Fe3CoPtNi (P4mm) | DFT (PBEsol) | formation energy from the elements: -0.04 eV atom⁻¹
In3Al4P3As4 (R3m) | PET-OMAD-S+D3(BJ) (machine-learned potential) | K_0: 71 GPa
Sc2GaAlO6 (Cm) | DFT (PBEsol) | m_e*: 1.24 m_e
B4N3Sb (Pmm2) | DFT-LDA | density of states N(E) averaged over approximately E_F ± 0.2 eV: 0.279 states/eV per atom
Au2PdSn (Fm-3m) | DFT-LDA | mean atomic volume: 17.1 Å3/atom
SnSi5C2 (Cm) | GFN1-xTB (tight binding) | mean atomic volume: 17.1 Å3/atom
pyrochlore Cd2Re2O7 | SevenNet-l3i5 (machine-learned potential) | mean atomic volume: 12.7 Å3/atom [measured: volume 12.13 Å³/atom (diffraction)]
C14 ScRu2 | PET-OMat-S (machine-learned potential) | formation energy from the elements: -0.37 eV atom⁻¹
SnSiGeO6 (P1) | HSE06@PBE | calculated band gap: 4.91 eV
calcium carbonate (Pnma), +1.6% (001) biaxial strain | r2SCAN meta-GGA | m_e*: 1.37 m_e
cubic Sb2Pb2O7, ε_[110] = +2%, uniaxial | DFT (PBE) | strain energy per atom: 0.328 meV per atom | σ (uniaxial, tension positive): 3.364 GPa
W2Mo2S3Se5 (Cm), -1% (100) biaxial strain | GFN1-xTB (tight binding) (remark: doubtful) | m_e*: 0.92 m_e